crystal  symmetry  system  functional  remark  result  experiment
VMo$_{2}$Se$_{4}$Te$_{2}$  No. 156  on the lattice of NbMo2Se4Te2  r2SCAN+rVV10  -  avg. NN distance r$_{NN}$ 2.597 angstrom; mean bond length between the V site and its 6 nearest neighbours 2.524 angstrom  -
2H-WTe$_{2}$  -  +0.75% uniaxial strain along [11-20]  HSE06  -  optical reflectivity at a wavelength of 589 nm 40.45 %; refractive index at a wavelength of 589 nm 4.328; k (589 nm) 0.827; refractive index at a wavelength of 193 nm 1.572; k (193 nm) 2.523  -
Ba$_{2}$Zr$_{2}$O$_{5}$  No. 123  -  r²SCAN  -  unit-cell parameter a 4.206 angstrom; cell parameter along the c axis 8.301 angstrom; D$_{calc}$ 6.073 g/cm³; avg. NN distance r$_{NN}$ 2.290 angstrom  -
MgSnZnSe$_{3}$  No. 156  -  TM  doubtful: the cell isn't fully relaxed  average volume per atom 21.6 A^3/atom  -
hexagonal LiO  No. 194  -3% biaxial strain in the (10-10) plane  HSE06  -  average volume per atom 7.6 A^3/atom  unstrained LiO (P63/mmc): volume = 8.47 Å³/atom (diffraction)
CO$_{2}$  No. 136  at 1.5 GPa  r2SCAN+D3(BJ)  -  C33 28.80 GPa; C44 13.44 GPa; Poisson's ratio (Voigt–Reuss–Hill average) 0.327  CO2 (Pa-3) at ambient pressure: Poisson's ratio = 0.26 (80 K)
PtRuF$_{6}$  No. 149  -  LDA  -  magnetic moment per atom 0.01 μB/atom  -
Cs2La2TeSe3  P3m1  +3% biaxial strain in the (11-20) plane, other dimensions held  r²SCAN  -  hole effective mass (harmonic mean over directions) 0.782 m0; elastic strain energy 14.29 meV/atom; average in-plane stress (σ$_{xx}$ + σ$_{yy}$)/2 (tensile > 0) 1.919 GPa  -